- beta-cristobalite SiO2 (I-42d), +1.5% biaxial strain in the (110) plane: DFT-PBEsol (remark: without LO-TO splitting) highest Γ-point phonon frequency 1109 cm⁻¹; vs expt.: unstrained SiO2 (rutile (stishovite), P42/mnm): highest zone-centre phonon = 967 cm⁻¹ (Raman scattering)